Calculated properties

* Ti2Pt, thin film exposing the (100) face, about 8 Å thick, with Cu for the outermost Pt: r2SCAN calculated energy gap 0.00 eV
* rhombohedral SnSiO3 [R-3], neutral V_Sn, 30-atom cell: HSE06 calculated widest band gap in the vicinity of the Fermi level 3.567 eV, calculated HOMO-LUMO gap 0.000 eV
* Ir2InGa [P4/mmm], (110) surface, 8.4 Å film: HSE06 average DOS within approximately ±0.2 eV of the Fermi level 0.509 states/eV per atom
* hexagonal BaCrS3 [P63/mmc], Al_Cr, 1 in 6: PBEsol average DOS within approximately ±0.4 eV of the Fermi level 0.509 states/eV per atom, spin polarisation near the Fermi level 56.94 %, total magnetization of the cell 7.079 μB, largest on-site spin moment 1.712 μB
* trigonal SnPtS4 [P3m1], Se_S (site 2 of 4), 1 in 16: HSE06@PBE calculated widest band gap in the vicinity of the Fermi level 1.246 eV, calculated HOMO-LUMO gap 1.246 eV
* Be2HgZn3S6 [C2], (100) surface, 16.7 Å film: HSE06 surface energy per unit area 0.49 J m⁻²
* orthorhombic ordered Cd0.75Hg0.25Se [Pmn21], (010) slab, 14.9 Å film: LDA surface energy per unit area 0.32 J m⁻²
* monoclinic Mn2Ta2O7 [C2/m], P_Ta, 1 in 6: PBEsol+DMFT (remark: not the ground state) maximum long-time d-shell magnetic moment in the paramagnetic phase 4.866 μB, maximum short-time (τ = 0) d-shell moment 4.880 μB
* rhombohedral Ti2Ni2Zn3 [R-3m]: MACE-MPA-0 (machine-learned potential) Hill-averaged shear modulus GH 28.61 GPa, E_Hill 79.24 GPa, elastic stiffness c11 186.6 GPa, elastic stiffness c12 116.5 GPa, elastic stiffness c13 70.06 GPa, elastic stiffness c33 159.4 GPa
* B2 VRu [Pm-3m], Nb_V, 1 in 16: optPBE-vdW average DOS within approximately ±0.4 eV of the Fermi level 1.497 states/eV per atom
* Fe3Si [P63/mmc]: PBEsol mean atomic volume 10.6 Å³/atom [observed: Fe3Si (Fm-3m): volume = 11.24 Å³/atom (diffraction)]
* monoclinic CsThS2F [P21/m], (010) slab, 4.2 Å film: HSE06 conduction band minimum below the vacuum level 1.83 eV
* Rb2AgBiCl6 [I4/m], (100) surface, 14.6 Å film: HISS conduction band minimum below the vacuum level 3.38 eV
* La2RhNi3Si4 [P-4m2], neutral O interstitial, 30-atom cell: GAM average DOS within approximately ±0.4 eV of the Fermi level 0.576 states/eV per atom
* monoclinic ordered MoS1.25Se0.5Te0.25 [Pm], 2D form, 1 layer: r2SCAN+D3(BJ)-ATM+SOC harmonic mean of the directional hole effective masses 0.576 m0
* Sc6InN7 [R-3], neutral Sc vacancy, 28-atom cell, from the pure elements: r2SCAN formation enthalpy 9.96 eV
* monoclinic ordered MoS0.5SeTe0.5 [Cm], 2D form, 3 layers: mTASK calculated energy gap 1.10 eV
* orthorhombic Pb6Te3Se2S [Pmm2]: r2SCAN mean atomic volume 31.9 Å³/atom
* AlB2N2P [I-4m2], (100) surface, 8.9 Å film: HISS calculated energy gap 1.89 eV
* monoclinic La3Zn8In3 [C2/m], neutral O_i, 28-atom cell: r2SCAN+D3(BJ) average DOS within approximately ±0.4 eV of the Fermi level 0.421 states/eV per atom
* tetragonal Ta2MoPd [P4/mmm], Sc_Ta, 1 in 16: r2SCAN lattice parameter a 3.259 angstrom, c 6.277 angstrom, mean dopant-site bond length (CN = 14) 3.004 angstrom, change in cell volume per atom 0.455 %
* hexagonal Zr3RhCu2Al3 [P-62m]: WC (remark: doubtful: the average over energy may be far from the value at the Fermi level itself, and can even change the other way) average DOS within approximately ±0.4 eV of the Fermi level 0.768 states/eV per atom
* MgIn2HfO6 [R3], neutral O vacancy (site 1 of 2), 40-atom cell: optB86b-vdW calculated widest band gap in the vicinity of the Fermi level 2.010 eV, calculated HOMO-LUMO gap 2.010 eV
* orthorhombic ordered Ga0.8Al0.2P0.4As0.6 [Imm2]: HSE06 calculated widest band gap in the vicinity of the Fermi level 1.938 eV, calculated HOMO-LUMO gap 1.938 eV